DFT results

DFT-r2SCAN gives tetragonal CeAl₄ in I4/mmm, no. 139 a shear modulus of 30 GPa and a Young's modulus of 80 GPa. the study of adsorption in HSE06 (starting from r2SCAN's structures) gives a (102)-oriented orthorhombic SrLaCu₄ surface in Pmmm, no. 47 an adsorption energy of COOH by HSE06 of -1.50 eV, an adsorption energy of COOH less that of HCOO by HSE06 of 1.486 eV and an adsorption energy of HCOO by HSE06 of -2.98 eV. r2SCAN+rVV10 predicts that trigonal TiRh₃Zn₂ in P-3m1, no. 164 has a net magnetic moment of 0.00 μB per atom. DFT-r2SCAN gives trigonal langasite (La₃Ga₅SiO₁₄) in P3, no. 143 a net magnetic moment of 0.00 μB per atom. DFT-r2SCAN predicts that rhombohedral calcium orthovanadate (Ca₃V₂O₈) in R-3m, no. 166 has a net magnetic moment of 0.00 μB per atom. DFT-r2SCAN gives monoclinic barium bismuthate in C2/m, no. 12 a density of 7.90 g/cm³, an energy above competing phases of -21 meV/atom and a cohesive energy of 4.56 eV/atom. Experiment gives BaBiO3 (orthorhombic) a density of 7.88 g/cm³. HSE06+D3 gives cubic Dy₃In₅O₁₂ in Ia-3d, no. 230 a volume of 13.3 Å³ per atom. DFT-r2SCAN predicts that hexagonal Ho₅Si₃C in P6₃/mcm, no. 193 (remark: 4f moments left out) has a net magnetic moment of 0.00 μB per atom. DFT-r2SCAN predicts that monoclinic Mn₆AlSi in C2/m, no. 12 has a volume of 13.2 Å³ per atom. DFT-HSE06 gives monoclinic Sc₂GeO₅ in C2/c, no. 15 a formation energy of -2.97 eV per atom. DFT-HSE06 gives monoclinic Bi₂(SO₃)₃ in P2₁/c, no. 14 a net magnetic moment of 0.00 μB per atom. DFT-r2SCAN predicts that trigonal Sr₅Nb₄O₁₅ in P-3c1, no. 165 has an electronic permittivity by r2SCAN of 4.49. DFT-r2SCAN gives the (100) surface of spinel Y2CdSe4 in Fd-3m a surface energy of 0.57 J/m². DFT-r2SCAN predicts that a (112)-oriented tetragonal Ta₄GaB surface in P4/mcc, no. 124 has a work function of 3.92 eV. DFT-r2SCAN gives a neutral Vac_Al center in tetragonal iron aluminate (FeAl₂O₄) in I4₁/amd, no. 141 (Al-rich conditions) a formation energy of 3.03 eV. DD-r2SCANH with spin-orbit coupling predicts that spinel CuIn₅S₈ has a calculated band gap of 1.31 eV. Experimentally, CuIn5S8 (alloy, Fd-3m) has a band gap of 1.35 eV (0 K, intrinsic resistivity and Hall effect). DFT-r2SCAN predicts that tetragonal CALGO (CaGdAlO₄) in I4mm, no. 107 has a bulk modulus of 179 GPa. DFT-r2SCAN predicts that a Cᵢ center in tetragonal RbFe₂P₂ in I4/mmm, no. 139 has a binding energy of one added C atom of -2.17 eV, a volume that one added C atom takes up of 9.6 Å³ and a change of the cell's net moment with one C atom added of 0.00 μB. RPBE predicts that the (01-12) surface of Ca2Rh3Zn in R-3m has an adsorption energy of whole N2 in RPBE of -0.91 eV. DFT-r2SCAN gives orthorhombic BaAgO₂ in Cmcm, no. 63 a net magnetic moment of 0.00 μB per atom. DFT-r2SCAN predicts that rhombohedral CoCu in R-3m, no. 166 has a shear modulus of 81 GPa and a Young's modulus of 213 GPa. DFT-r2SCAN predicts that tetragonal Pd₄Cu₅Ge in P4/m, no. 83 has a bulk modulus of 170 GPa. DFT-r2SCAN predicts that orthorhombic Th₂Ni₅Rh₅ in Pmmm, no. 47 has a density of 11.45 g/cm³, an energy above competing phases of 4 meV/atom, a cohesive energy of 5.66 eV/atom and a states at Fermi level of 0.80 per eV per atom. DFT-r2SCAN gives Hf4NiGe4 in C2/m a mean energy of a set of vacancies of 1.63 eV. r2SCAN+rVV10 gives kesterite-type Ag₂ZnGeS₄ a formation energy of -0.47 eV per atom. In the lab, Ag2ZnGeS4 (phase not stated) shows a formation enthalpy of -449.2 kJ/mol (298.15 K, from equilibrium with GeS, GeS2 and ZnS, extrapolated from about 500 K, EMF of galvanic cells). DFT-r2SCAN predicts that a (20-21)-oriented hexagonal SmMgPt surface in P-62m, no. 189 has a surface energy of 1.14 J/m². DFT-r2SCAN gives tetragonal CuAg in P4/nmm, no. 129 a shear modulus of 30 GPa and a Young's modulus of 84 GPa. DFT-r2SCAN gives a (301)-oriented orthorhombic HfVTc surface in Imma, no. 74 a surface energy of 3.02 J/m². RPBE gives a (411)-oriented orthorhombic PrAgAs₂ surface in Pnma, no. 62 (slab: large) an adsorption energy of O by RPBE of 0.129 eV. DFT-r2SCAN gives UFeGa in Amm2 a formation energy of -0.14 eV per atom. DFT-r2SCAN predicts that a (010)-oriented monoclinic BaSr₇Ta₁₆O₄₈ surface in Cm, no. 8 (remark: may be polar) has a surface energy of 1.72 J/m². DFT-PBEsol gives orthorhombic CeCu₄Al in Cmmm, no. 65 a bulk modulus of 116 GPa.